Computed values

Calculations on monoclinic DyNbO$_{4}$ with SCAN+rVV10 yield a magnetization M of 0.8 μB per atom.

Calculations on TlCrF$_{6}$ [R$\bar{3}$] with PBEsol yield a magnetization M of 0.4 μB per atom.

Calculations on Sr$_{8}$RuPtO$_{12}$ [R$\bar{3}$] with PBEsol yield a magnetization M of 0.1 μB per atom.

Calculations on MgFeSn [P4/nmm] (spins up-up-down-down) with PBEsol+SOC yield a magnetization M of 0.0 μB per atom.

With r2SCAN, we obtain for Mg$_{2}$Mn$_{2}$S$_{3}$Se [R3m] (in the unit cell of Mg$_{2}$Cd$_{2}$S$_{3}$Se) a magnetization M of 1.2 μB per atom.

Calculations on UAu4Al [F-43m] with rVV10 yield a magnetization M of 0.5 μB per atom.

With optB88-vdW, we obtain for Co$_{3}$Ni [P6$_{3}$/mmc] a magnetization M of 1.3 μB per atom.

With r2SCAN, we obtain for EuAgTeF [P4/nmm] (+3% uniaxial strain along [110]) a magnetization M of 1.8 μB per atom.

With r²SCAN+D3(BJ), we obtain for V$_{2}$Sn$_{3}$Se$_{10}$ [P$\bar{3}$m1] (external pressure of 4 GPa) a magnetization M of 0.2 μB per atom.

With LDA, we obtain for Ca$_{2}$Co$_{3}$Ag [R$\bar{3}$m] a magnetization M of 0.5 μB per atom.

Calculations on Fe$_{2}$S$_{3}$N [Cc] with PBEsol yield a magnetization M of 0.1 μB per atom.

With r²SCAN+rVV10, we obtain for NbMnRuGa [F$\bar{4}$3m] (under biaxial strain of -3% in the (001) plane) a magnetization M of 0.2 μB per atom.

When FeCu (alloy, Fm-3m) is measured, the saturation moment per atom is 1.162 μB (0 K, saturation magnetization). Calculations on FeCu [P4/mmm] with PBEsol yield a magnetization M of 1.3 μB per atom.

With PBEsol, we obtain for HMnOBr [Pmc2$_{1}$] (in the unit cell of HMnOCl) a magnetization M of 0.0 μB per atom.

With PBEsol, we obtain for UNi$_{2}$Ge$_{2}$ [I4/mmm] (remark: not the ground state; doubtful) a magnetization M of 0.4 μB per atom.

Calculations on C$_{16}$H$_{28}$CuN$_{2}$O$_{2}$ [C2/c] (under biaxial strain of -1.5% in the (100) plane) with Hartree-Fock yield a magnetization M of 0.0 μB per atom.